First-principles data

When orthorhombic SSeV3 [Cmcm, No. 63] is calculated with DFT (r2SCAN) (remark: doubtful), the electronic density of states near the Fermi level (within about 0.2 eV) is 0.634 states/eV per atom.
We ran hybrid DFT (HSE06) on scheelite-type potassium tetraoxotechnetate(VII) (+1.6% biaxial strain in the (001) plane, other dimensions held) and found that its computed band-gap energy is 4.81 eV.
When LaCuO3 [R-3c] (-1% uniaxial strain along [0001]) is calculated with PBEsol+DMFT, the computed band-gap energy is 0.00 eV.
When monoclinic Hf2S10Sn3 [C2/m, No. 12] is calculated with r²SCAN+D3(BJ), the atomic volume is 22.9 Å³/atom.
We ran PET-OMat-S (machine-learned potential) on monoclinic ordered Cd0.5Hg0.25Mg0.25Te [Cm, No. 8] and found that its incompressibility is 34 GPa.
We ran SevenNet-0 (machine-learned potential) on Ni7Sb [P-6m2] and found that its lowest Γ-point phonon frequency excluding acoustic modes (imaginary reported as negative) is 95.59 cm⁻¹.
We ran WC on tetragonal cadmium diarsenide [I4_122, No. 98] (+1% biaxial strain in the (110) plane) and found that its atomic volume is 25.3 Å³/atom.
We ran HSE06+D3 on monoclinic C2H6Zn [P2_1/c, No. 14] (at 4 GPa) and found that its unit-cell parameter a is 3.592 Å, its length of lattice vector b is 6.459 Å, its length of lattice vector c is 6.827 Å, its ρ is 2.276 g/cc, its ⟨dNN⟩ is 1.183 Å and its shortest center-to-vertex distance in the C coordination polyhedron is 1.088 Å. Measurements on C2H6Zn (P21/c) find a = 7.457 Å (single crystal, 150 K, single-crystal X-ray diffraction, on the paper's own axes).
We ran PET-OMAD-S (machine-learned potential) on Ca3PdGa3Ge2 [P-62m] (+3% biaxial strain in the (0001) plane, other dimensions held) and found that its strain energy per atom is 14.63 meV/atom and its mean in-plane normal stress in the tension-positive convention is 3.620 GPa.
We ran HSE06+D3 on C26H8Br2F14N2O4 [P-1] (at 1 GPa) and found that its computed band-gap energy is 2.51 eV.
When orthorhombic AgCu5Sn2 [Pmm2, No. 25] is calculated with HSE12s, the computed band-gap energy is 0.00 eV.
When ThCr2Si2-type As2BaRh2 (+2% uniaxial strain along [001]) is calculated with DFT-LDA, the computed band-gap energy is 0.00 eV.
We ran DFT (PBEsol) on orthorhombic GeS2Sb2Te2 [Pmm2, No. 25] and found that its atomic volume is 27.8 Å³/atom.
When cubic Ca3OZn [Pm-3m, No. 221] (-2% biaxial strain in the (110) plane) is calculated with hybrid DFT (HSE06), the electronic density of states near the Fermi level (within about 0.2 eV) is 0.443 states/eV per atom, the strain energy per atom is 5.156 meV/atom and the mean in-plane normal stress in the tension-positive convention is -2.030 GPa.
We ran GLLB-SC on trigonal ordered BaAl0.5Ga0.5SnH [P3m1, No. 156] (+0.75% uniaxial strain along [0001]) and found that its electron effective mass is 0.06 m_0.
We ran MACE-MPA-0 (machine-learned potential) on tetragonal Ag7Co5Cu2 [P4/mmm, No. 123] and found that its lowest Γ-point phonon frequency excluding acoustic modes (imaginary reported as negative) is 29.42 cm⁻¹.